[r2SCAN+D3(BJ)] CaC2-I (I4/mmm), at 5 GPa: average volume per atom = 14.6 Å³ per atom; vs measured: CaC2 (P-1) at ambient pressure: volume 16.32 Å³/atom (diffraction)
[PBEsol] TaW3 (Cmmm, #65): average volume per atom = 16.1 Å³ per atom
[r²SCAN] Ti2Ga (P63/mmc): average volume per atom = 16.0 Å³ per atom; vs measured: volume 16.15 Å³/atom (diffraction)
[LDA] Sc3PbC (Pm-3m, #221): average volume per atom = 17.7 Å³ per atom
[PBE] zinc-blende BP (F-43m), at 10 GPa: average volume per atom = 11.1 Å³ per atom; vs measured: BP (F-43m) at ambient pressure: volume 11.68 Å³/atom (diffraction)
[r²SCAN] Ir: average volume per atom = 14.3 Å³ per atom; vs measured: volume 14.15 Å³/atom (diffraction)
[PBE] rhombohedral Sb (R-3m), at 1.5 GPa: average volume per atom = 30.5 Å³ per atom; vs measured: Sb (R-3m) at ambient pressure: volume 30.21 Å³/atom (299 K, diffraction)
[r²SCAN] ordered Sn0.5Si0.5O2 (I-4, #82): average volume per atom = 17.9 Å³ per atom
[PBEsol] ordered Cs0.25K0.75Cl (Pm-3m, #221): average volume per atom = 33.9 Å³ per atom
[PBEsol] Sc2BGe2 (I4/mmm): average volume per atom = 18.1 Å³ per atom
[r²SCAN] L11 PtCu (R-3m): average volume per atom = 13.6 Å³ per atom
[PBEsol] NaTl-type LiZn (Fd-3m): average volume per atom = 13.9 Å³ per atom; vs measured: volume 15.14 Å³/atom (diffraction)
[PBEsol] MgAlSi (P4/nmm, #129): average volume per atom = 17.8 Å³ per atom
[PBEsol] KNa3O2 (Pn-3m): average volume per atom = 16.3 Å³ per atom
[PBEsol] SrWSe4 (I41/a): average volume per atom = 28.9 Å³ per atom
[PBEsol] antifluorite Li2S (Fm-3m): average volume per atom = 15.1 Å³ per atom; vs measured: volume 15.62 Å³/atom (diffraction)